{"compound": "orthorhombic GeSe", "method": "optB88-vdW", "hole effective mass (harmonic mean over directions) [mₑ]": 0.392}
{"compound": "cubic SrF2", "system": "ε_biax = +2% in the (110) plane", "method": "GW (G₀W₀@PBE)", "calculated smallest direct gap [eV]": 10.14}
{"compound": "hcp Cu", "space_group": "P63/mmc", "system": "+1% uniaxial strain along [11-20]", "method": "DFT-PBE", "mean atomic volume [Å³/atom]": 12.0, "experimental value": "unstrained Cu (Fm-3m): volume = 11.81 Å³/atom (diffraction)"}
{"compound": "tolbachite (CuCl2)", "space_group": "C2/m", "method": "vdW-DF2", "calculated E_gap [eV]": 0.00}